First-principles data

compound; symmetry; system; functional; remark; calculated E_gap [eV]; measured
CuPS; Pnma; -; HSE; -; 0.57; -
BiBO3; P21/c; -; r²SCAN; -; 3.66; -
GeSe3Tl2; No. 2; -; HSE; -; 1.77; band gap 1.7 eV (triclinic)
CdCsSe3Tm; No. 63; -; HSE; 4f levels left out; 3.15; -
Ba2BiInS5; No. 36; -; HSE; -; 2.33; band gap 1.55 eV
calcite-type InBO3; R-3c; start: r²SCAN; GW (G0W0@r2SCAN); -; 5.57; band gap 5.4 eV (powder)
In6O13Ra4; No. 45; -; HSE; -; 1.71; -
WCr2; I4/mmm; -; r²SCAN; -; 0.00; -
BaSrCeBiO6; P-1; -; r2SCAN+rVV10; -; 0.63; -
N4SiSnZn2; No. 7; -; an optimally tuned hybrid with spin-orbit coupling; -; 3.18; -
Cd5Te4S; R3m; -; HSE; -; 1.11; -
NiO4Te; No. 14; -; r2SCAN+U+rVV10; -; 1.77; -
Br3CaIn; No. 63; -; HSE; -; 3.87; -
Bi4SiTe7; No. 164; -; HSE06 with spin-orbit coupling; -; 0.00; -
O6SnTi2; No. 162; -; HSE; -; 3.47; -
F7Na3Sn; No. 74; -; HSE; -; 6.96; -